CO2 (P4_2/mnm) by DD-RSH-CAM → computed band gap 12.40 eV
ScAgSe2 (P-3m1), +2.25% biaxial strain in the (10-10) plane, other dimensions held by AM05 → hole eff. mass (directional harmonic avg.) 0.271 mₑ, E(ε) − E(0) 10.54 meV atom⁻¹, half-trace of the in-plane stress tensor (compression negative) 3.244 GPa
Ti2CoPd2Si4 (P-3m1), -0.8% uniaxial strain along [11-20] by HSE06 hybrid DFT → electronic DOS in a window of about ±0.2 eV centered on the Fermi energy 0.465 states/eV per atom, E(ε) − E(0) 0.268 meV atom⁻¹, applied uniaxial stress (σ > 0 for tension) -0.765 GPa
MgCu2SiTe4 (I-42m) by TASK → computed band gap 1.53 eV
RhGe (Pnma) by optB86b-vdW → cell volume per atom 15.4 Å³/atom [measured: volume = 15.01 Å³/atom (diffraction)]
Ru2Co4Cu (R3m) by MACE-MPA-0 (machine-learned potential) → lowest zone-center optical phonon frequency (negative if imaginary) 57.46 cm^-1
L10 CoNi, started as P4/mmm by MS1 → E_f -0.07 eV atom⁻¹
AuSbAs (P2_13), at 1 GPa by N12 → computed band gap 0.00 eV
PbZnSSe (P6_3mc) by BEEF-vdW (remark: doubtful) → hole eff. mass (directional harmonic avg.) 0.692 mₑ
NbNiPd (Pmmn) by r2SCAN meta-GGA → cell volume per atom 14.3 Å³/atom
InAl4P4Sb (R3m), +3% biaxial strain in the (0001) plane, other dimensions held by HSE06 hybrid DFT → computed band gap 1.23 eV
HfAu2 (I4/mmm) by r2SCAN meta-GGA → cell volume per atom 18.3 Å³/atom
post-perovskite MgGeO3 (Cmcm), -1% biaxial strain in the (001) plane by r2SCAN meta-GGA → electron effective mass m* 0.32 mₑ
GaAl4N5 (I4/m) by r2SCAN meta-GGA → hole eff. mass (directional harmonic avg.) 0.587 mₑ
Y3AsO6 (R-3) by GW (G0W0@r²SCAN) → computed smallest valence-to-conduction band gap at the same k-point 4.052 eV
Ti6PdPt (Pm-3) by r2SCAN meta-GGA → electronic DOS in a window of about ±0.2 eV centered on the Fermi energy 1.219 states/eV per atom
HfCr6P4 (P-6m2) by MACE-MPA-0 (machine-learned potential) → elastic stiffness constant C44 111.8 GPa, Poisson's ratio (Hill) 0.307, longitudinal wave velocity of the polycrystalline aggregate 6.074 km/s, speed of sound (shear waves, polycrystal) 3.206 km/s, elastic Debye temperature θ_D 460.9 K
YAlGeO5 (Pbam), +3% biaxial strain in the (010) plane by r2SCAN meta-GGA → cell volume per atom 11.0 Å³/atom
Ba2NbMoO6 (Fm-3m), at 5 GPa by GGA-PBEsol (remark: not the ground state) → total magnetic moment per atom 0.03 Bohr magnetons per atom
C2H5F6N2Bi (P2_1/c) by r²SCAN+D3(BJ) → E_f -1.08 eV atom⁻¹
Y4CNS2 (P2/m), +0.8% biaxial strain in the (001) plane by GGA-PBEsol → cell volume per atom 17.9 Å³/atom
C3H6N8 (P-1), +2% biaxial strain in the (001) plane, other dimensions held by r²SCAN+D4 (remark: doubtful) → hole eff. mass (directional harmonic avg.) 3.195 mₑ
Mn2SiGe (P21) by optB88-vdW → total magnetic moment per atom 0.48 Bohr magnetons per atom [measured: MnSi0.5Ge0.5 (alloy, B20 cubic chiral, P213): saturation moment per atom = 0.5 μB (high-field magnetization)]
Mo2Ta2S5Te3 (P3m1) by HSE06 hybrid DFT (remark: doubtful: it includes the strain energy of another functional's geometry) → E_f -0.77 eV atom⁻¹